Simulation summary

formula; space group; system; theory; remark; result; measured
Ti₁₂AlCd₃P₂; P6̄; -; rMS-RPBEl; -; "DOS near EF (about ±0.4 eV) 1.202 states/eV per atom; ΔE_mix vs. P6̄2m Ti₆Cd₂P and P6̄2m Ti₆Al₂P 6.569 meV per atom"; -
Rb2Co2NiS4; Fmmm; Pd substituting for Ni, 1 in 4; HSE06; -; "calculated largest eigenvalue gap in the neighborhood of the Fermi level 1.961 eV; calculated ε(lowest unoccupied) − ε(highest occupied) 1.961 eV; net spin magnetic moment per cell 8 μB; maximum local spin moment 1.072 μB"; -
TiCoGeSi(100) slab; Pmn2₁; thickness t = 5.7 Å; r²SCAN; -; workfunction 4.51 eV; -
HfZrPtTe₆; P3m1; -; r²SCAN+D3(BJ); -; "a 3.986 Å; c 19.02 Å"; -
Ga2SeS; P-6m2; Hg substituting for Ga (site 2 of 4), 1 in 24; rVV10; doubtful; "net spin magnetic moment per cell 0.118 μB; maximum local spin moment 0.011 μB"; -
MgZn₂O₃; P3̄m1; -; HSE06; -; calculated bandgap 3.74 eV; MgZn2O3 (alloy, P63mc): band gap = 3.99 eV (film, optical transmission)
AgInSe₂; R3̄m; Sn replacing In, 1 of 7 replaced; AM05; -; DOS near EF (about ±0.4 eV) 0.304 states/eV per atom; -
BaZnP₂O₇; P1̄; Sb replacing Zn, 1 of 4 replaced; r²SCAN+D3(BJ)-ATM; -; "net spin magnetic moment per cell 1 μB; maximum local spin moment 0.235 μB"; -
SrY₃Zn₄; P4/mmm; -; LDA; -; DOS near EF (about ±0.4 eV) 0.837 states/eV per atom; -
Ta₂TiCr₃P₃; Amm2; -; LDA (VWN); -; DOS near EF (about ±0.4 eV) 0.635 states/eV per atom; -
Mn₇P₄; P6̄m2; -; PET-OMat-S (machine-learned potential); -; "elastic stiffness c44 106.9 GPa; polycrystalline Poisson's ratio ν (Hill average) 0.260; longitudinal acoustic velocity (polycrystalline average) 6.534 km/s; polycrystalline shear wave velocity 3.720 km/s; Debye characteristic temperature from elastic data 538.9 K"; -
Sc₂Te₃; P1̄; -; LDA; -; calculated ε(lowest unoccupied) − ε(highest occupied) 0.000 eV; -